DFT results

According to SevenNet-l3i5 (machine-learned potential), zinc-blende aluminium antimonide has an atomic volume of 30 Å³/atom. In the lab, it shows a volume of 28.86 Å³/atom (diffraction).
At the PBE+D3(BJ) level, a sheet of rhombohedral SnSb2Se2Te2 in R3m (1-layer slab) shows an E_form of -0.2 eV atom⁻¹.